Calculated properties

Si-XII | DFT (PBE) | bulk elastic modulus 80 GPa [experiment: bulk modulus 108 GPa (Si-XII (r8), pressure derivative fixed at 5, compression)]
MnFe2Pt2Co7 (Pmm2), +4.5% shear strain between [100] and [010] | MACE-MPA-0 (machine-learned potential) | energy relative to the unstrained structure 8.734 meV per atom | shear stress 5.092 GPa
orthorhombic C2TaTi (#59), +2.4% strain along the [100] axis, no transverse cell relaxation | DFT (PBEsol) | min. optical phonon freq. at Γ (imag. as negative) 122.9 cm^-1
tetragonal Co3Pt2W5 (#123) | MACE-MPA-0 (machine-learned potential) | Voigt–Reuss–Hill shear modulus 133.8 GPa | VRH Young's modulus 351.3 GPa | elastic tensor component C11 516.6 GPa | elastic tensor component C12 193.1 GPa | elastic tensor component C13 210.1 GPa | elastic tensor component C33 552.4 GPa
PbSe, sheet | DFT (PBEsol) | min. optical phonon freq. at Γ (imag. as negative) 140.0 cm^-1
Ge2SeTe (P3m1) | PET-OMat-S (machine-learned potential) | E_form -0.2 eV/atom
rhombohedral ordered GaTe0.5Se0.5 (#160), (0001) biaxial strain, ε = +2% | PBE+D3(BJ) (remark: without LO-TO splitting) | highest phonon wavenumber at q = 0 (without LO–TO splitting) 280 cm^-1
tetragonal Ni2TiW (#123) | DFT (PBEsol) (remark: doubtful) | maximum site-projected spin moment 0.147 Bohr magnetons
cubic Co4InLiSe8 (#216) | r2SCAN meta-GGA | bulk elastic modulus 78 GPa
monoclinic CdS2SeTeZn3 (#8), (001) biaxial strain, ε = +0.5% | r2SCAN meta-GGA | unit-cell parameter a 13.45 Å | cell parameter along the b axis 8.162 Å | unit-cell parameter c 9.709 Å | density 4.998 g/cm3 | nearest-neighbor distance averaged over all atoms 2.432 Å | shortest Te nearest-neighbour distance 2.581 Å
cubic LaAlO3 (Pm-3m), +0.8% biaxial strain in the (001) plane | r²SCAN+rVV10 | mean atomic volume 11 Å³ per atom [experiment: unstrained LaAlO3 (Pm-3m): volume 11.11 Å³/atom (diffraction)]
orthorhombic ordered InP0.5As0.5 (#25) | MACE-MPA-0+D3(BJ) (machine-learned potential) | relative energy E_rel (reference: I-42d ordering) 7.899 meV per atom
LuAl2GaO6 (R3) | PBE+D3(BJ) | E_form -2.8 eV/atom
hexagonal CoW (#187), same cell size and shape as WRu | SCAN | net magnetic moment μ 0.6 μB/atom
SSeZr, two-dimensional crystal | HSE06 hybrid DFT | computed VBM–CBM gap 1.3 eV
InGaN2 (P3m1) | GFN1-xTB (tight binding) | mean atomic volume 15 Å³ per atom
SrAl2TiO6 (P4/mmm), on the lattice of SrAl2HfO6 | DFT (PBEsol) (remark: doubtful) | hole effective mass (harmonic mean over directions) 0.635 mₑ
tetragonal CdS4Sc2 (#122) | DFT (PBE) | computed direct band gap 1.288 eV [experiment: CdS4Sc2 (spinel, Fd-3m): optical gap 2.3 eV (optical absorption)]
SeZn | revPBE | computed VBM–CBM gap 1.5 eV [experiment: band gap 2.7 eV (p-type)]
orthorhombic B3N2P (#44) | PET-OMAD-S (machine-learned potential) | Debye characteristic temperature from elastic data 1338 K
trigonal Co4FeNi (#156), (0001) biaxial strain, ε = +0.5% | optB88-vdW | net magnetic moment μ 1.6 μB/atom
trigonal GaIn5N6 (#156), +1% strain along the [0001] axis, no transverse cell relaxation | GFN1-xTB (tight binding) | energy relative to the unstrained structure 0.731 meV per atom | uniaxial tensile stress (negative in compression) 1.406 GPa
trigonal BiFeMoP (#156), [0001]–[1-100] shear strain: +3.38% | DFT (PBE) | net magnetic moment μ 0.3 μB/atom
cubic PtSiTi (#216), +0.5% uniaxial strain parallel to [001] | B3LYP | computed direct band gap 2.981 eV